Calculated properties

1. VPbO2 (R-3m, #166), under uniaxial strain of +1% in the [1-100] direction: PBEsol calculated band gap 0.0 eV
2. CsAlS2 (C2/c, #15), under uniaxial strain of +0.8% in the [010] direction: PBEsol (remark: without LO-TO splitting) highest zone-center phonon frequency 518 cm⁻¹
3. L21 MnFe2Ga: LAK (remark: not the ground state) net magnetic moment 2.2 μB per atom
4. V2FePd5 (I4/mmm, #139), lattice fixed to that of Co2FePd5: BEEF-vdW net magnetic moment 0.5 μB per atom
5. Al5P3Sb2 (R3m, #160), -3% (10-10) biaxial strain: r2SCAN (remark: without LO-TO splitting) highest zone-center phonon frequency 473 cm⁻¹
6. SrPdZnGa (Cm, #8): HSE06 density of states within about 0.4 eV of the Fermi level 0.367 states/eV per atom
7. TiNbPd2 (P4/mmm, #123): optB88-vdW density of states within about 0.2 eV of the Fermi level 1.067 states/eV per atom, mean Fermi velocity 3.991 10⁵ m/s
8. zinc disulfide (ZnS2) (Pa-3, #205): HSE06 (remark: doubtful: it includes the strain energy of another functional's geometry) formation energy -0.5 eV per atom
9. In4GeSb2S (I-42m, #121): PET-MAD-S 1.6 (machine-learned potential) formation energy -0.2 eV per atom
10. CsLiAgCl2I (P2_1, #4): PBEsol shear modulus (Hill average) 3.34 GPa, Young's modulus (Hill average) 8.91 GPa, highest zone-centre vibration of the computed cell 408.2 cm⁻¹, energy of mixing from CsLi2Cl2I and CsAg2Cl2I in the P21/m structure 5.355 meV/atom, Poisson's ratio (Hill average) 0.332, longitudinal speed of sound in a polycrystal 1.840 km/s
11. GaAl2N3 (I-4m2), -1.5% uniaxial strain along [001]: PBEsol calculated smallest direct gap 3.218 eV [lab value: GaAl2N3 (alloy, P63mc): band gap 4.87 eV (film, optical transmittance and reflectance)]
12. SnZnSeTe (Pm, #6): SevenNet-l3i5 (machine-learned potential) shear modulus (Hill average) 7.10 GPa, Young's modulus (Hill average) 17.63 GPa, Poisson's ratio (Hill average) 0.242, longitudinal speed of sound in a polycrystal 1.977 km/s, transverse speed of sound in a polycrystal 1.153 km/s, elastic Debye temperature 122.0 K